Calculated properties

We ran DFT-PBEsol on trigonal MgCd5Se6 in P3m1, #156 and found that its cell volume per atom is 27.8 Å³ per atom.
When cubic PdCu4Sn in F-43m, #216 is calculated with PET-OMat-S (machine-learned potential), the GH is 29.68 GPa, the VRH-averaged elastic modulus E is 82.24 GPa, the C11 is 151.6 GPa, the C12 is 103.5 GPa, the C44 is 34.15 GPa and the Hill-averaged Poisson ratio is 0.385.
We ran PET-OMat-S (machine-learned potential) on orthorhombic HfVC in Fmmm, #69 (remark: without LO-TO splitting) and found that its highest Γ-point phonon frequency is 550 cm-1.
When tetragonal ZrCuAl2 in P4/mmm, #123 is calculated with PET-OMat-S (machine-learned potential), the lowest zone-center optical phonon frequency (negative if imaginary) is 104.1 cm-1.
When LaOBr in P4/nmm is calculated with DFT-PBEsol (remark: without LO-TO splitting), the highest Γ-point phonon frequency is 445 cm-1.
When monoclinic GaVO4 in P2/c, #13 (in the InVO4 lattice) is calculated with DFT-PBEsol, the computed VBM–CBM gap is 1.59 eV.
We ran SCAN on orthorhombic MgPb3S2Se2 in Pmm2, #25 (remark: doubtful: it includes the strain energy of another functional's geometry) and found that its formation energy from the elements is -0.78 eV per atom.
When monoclinic MgZn3S2Te2 in C2, #5 is calculated with DFT-HSE06, the computed direct band gap is 2.613 eV.
We ran r²SCAN+SOC on cubic Hf4N in Pm-3m, #221 and found that its density of states N(E) averaged over approximately EF ± 0.2 eV is 0.850 states/eV per atom.
We ran DFT-PBEsol on Sc6Ni2PdZn3 in Cmmm and found that its formation energy from the elements is -0.50 eV per atom.
When tetragonal MgHgSe2 in I-42d, #122 (under uniaxial strain of -1% in the [001] direction) is calculated with DFT-HSE06, the average transverse strain is 0.415 %.
When monoclinic AlB3P3As in Pm, #6 is calculated with HSE12s, the computed VBM–CBM gap is 0.91 eV.
We ran DFT-r2SCAN on tetragonal Mg2CdZnS4 in P-4m2, #115 and found that its density is 3.270 g/cm^3, its mean nearest-neighbor separation is 2.425 angstrom, its a-axis lattice constant is 3.987 angstrom, its unit cell dimension c is 11.33 angstrom and its S-site bond length averaged over the 4 nearest neighbours is 2.447 angstrom.
When tetragonal CdHg4Se2Te3 in I-4m2, #119 is calculated with Stillinger-Weber (force field), the C44 is 20.45 GPa, the Hill-averaged Poisson ratio is 0.335, the longitudinal acoustic velocity (polycrystalline average) is 2.981 km/s, the aggregate shear-wave velocity VS is 1.483 km/s and the θD from the mean sound velocity is 157.0 K.
We ran HISS on L12 Pt3Sn in Pm-3m and found that its density of states N(E) averaged over approximately EF ± 0.2 eV is 0.228 states/eV per atom and its average electron speed at the Fermi level is 3.982 10⁵ m/s.
When tetragonal Mg2CuInS4 in I-42m, #121 is calculated with DFT-PBEsol, the formation energy from the elements is -0.96 eV per atom.
When monoclinic Ta2O5 in C2/m, #12 (at p = 6 GPa) is calculated with DFT-r2SCAN, the cell volume per atom is 13.0 Å³ per atom. Experiment gives Ta2O5 (Pmmm) at ambient pressure a volume of 12.73 Å³/atom (diffraction).
When hexagonal Pt2B in P63/mmc, #194 is calculated with WC, the density of states N(E) averaged over approximately EF ± 0.2 eV is 0.574 states/eV per atom.
We ran DFT (LDA) on tetragonal CaRhNiSi2 in I-4m2, #119 and found that its cell volume per atom is 15.2 Å³ per atom.
When tetragonal Ti3Fe2Zn in P4/mmm, #123 (at p = 5 GPa) is calculated with DFT-HSE06, the computed VBM–CBM gap is 0.00 eV.
We ran DFT-r2SCAN on Sc2Se3 in P21/m and found that its cell volume per atom is 24.8 Å³ per atom.
When cubic TiNH in F-43m, #216 is calculated with revPBE0, the computed VBM–CBM gap is 1.99 eV.
We ran DFT-PBEsol on MgTiSe3 in R-3 (remark: without LO-TO splitting) and found that its highest Γ-point phonon frequency is 300 cm-1.
We ran DFT-PBEsol on tetragonal TaAlW6 in P4/mmm, #123 and found that its C44 is 107.0 GPa, its Hill-averaged Poisson ratio is 0.333, its longitudinal acoustic velocity (polycrystalline average) is 4.877 km/s, its aggregate shear-wave velocity VS is 2.440 km/s and its θD from the mean sound velocity is 325.0 K.
We ran DFT-PBEsol on trigonal KRbTeSe in P3m1, #156 and found that its cell volume per atom is 39.4 Å³ per atom.
We ran DFT-PBEsol on Ni3Au2Bi in P-6m2 and found that its C33 is 198.8 GPa, its C44 is 29.50 GPa, its Hill-averaged Poisson ratio is 0.363, its longitudinal acoustic velocity (polycrystalline average) is 3.839 km/s, its aggregate shear-wave velocity VS is 1.781 km/s and its θD from the mean sound velocity is 234.6 K.
When cubic Cs2Te in Fm-3m, #225 is calculated with AM05, the cell volume per atom is 59.4 Å³ per atom.
We ran PET-OMat-S (machine-learned potential) on orthorhombic Ba2MgCd3Ge4 in C222, #21 and found that its formation energy from the elements is -0.39 eV per atom.
When hexagonal TiZn3 in P63/mmc, #194 is calculated with DFT-HSE06, the density of states N(E) averaged over approximately EF ± 0.2 eV is 0.341 states/eV per atom.
We ran PET-MAD-S 1.6 (machine-learned potential) on trigonal Sn5Pb4Si3 in P3m1, #156 (remark: without LO-TO splitting) and found that its highest Γ-point phonon frequency is 312 cm-1.
We ran DFT-PBEsol on CaIrO3-type MgSiO3 and found that its average κL at 300 K is 16.43 W/mK and its average lattice thermal conductivity of the isotopically pure crystal at 300 K is 16.72 W/mK. Experimentally, MgSiO3 (enstatite, Pbca) has a thermal conductivity of 4.34 W/(m K) (293 K).
When Hf2TiMnAl3 in P6mm (-1% uniaxial strain along [11-20]) is calculated with DFT-r2SCAN (remark: doubtful), the cell volume per atom is 17.2 Å³ per atom.